DFT results

## Al3V(OH)12 in P1
r²SCAN+rVV10 results
remark: the magnetic order is undecided
net magnetization: 0.07 μB per atom

## La8Fe2As9 in C2/m
DFT (r2SCAN) results
density: 6.06 g/cm3
formation energy ΔE_cp relative to the most competing phases: 41 meV/atom
atomisation energy per atom: 5.02 eV atom⁻¹
electronic density of states at the Fermi level N(E_F): 0.20 per eV per atom

## MgI2O8 in P-1
DFT (r2SCAN) results
mean atomic volume: 12.3 Å³/atom

## K2SnS3 in Cmc21
DFT (r2SCAN) results
enthalpy of formation: -1.07 eV atom⁻¹

## CaFe4Ni8 in I4/mmm
DFT (r2SCAN) results
net magnetization: 1.25 μB per atom

## clinopyroxene-type LiVO3
DFT (r2SCAN) results
q_Bader(O): -1.06 e

## Mn2Ni2GeSb in P-4m2
DFT (r2SCAN) results
mean atomic volume: 15.7 Å³/atom

## Li2Sn3O7 in C2/m, gap: HSE06, wavelength: 589, thickness: 500
r²SCAN+rVV10 with independent particles and HSE06's gap, where absorption reaches 1 per μm results
remark: by direct transitions alone, 0.24 eV above the indirect gap
photon energy at which the absorption coefficient reaches 1 μm⁻¹: 4.33 eV

## GaGeAsSe in P-3m1
r²SCAN+rVV10 results
computed E_g: 0.65 eV

## Ba3Nb2O8 in C2/m
DFT (r2SCAN) results
mean atomic volume: 16.2 Å³/atom
measured: Ba3Nb2O8 (R-3m): volume 17.29 Å³/atom (diffraction)

## NaAlS2 in I-42d
DD-r²SCANH results
computed E_g: 5.97 eV

## ScMoO3 in R3c
r²SCAN+U results
E(lowest non-FM order) − E(FM): -38 meV per magnetic atom

## LaRh3ZnSi in P-6m2
DFT (PBEsol) results
mean atomic volume: 16.6 Å³/atom

## BeNiS2 in P-4m2
r²SCAN+rVV10 results
mean atomic volume: 14.9 Å³/atom

## Mn2Co4SbAs in R-3m
DFT (r2SCAN) results
mean atomic volume: 12.6 Å³/atom

## Cs2RhCl6 in I4/mmm
r²SCAN+rVV10 results
maximum local moment m_max: 0.60 μ_B
J_s: 0.05 T
E(lowest non-FM order) − E(FM): 4 meV per magnetic atom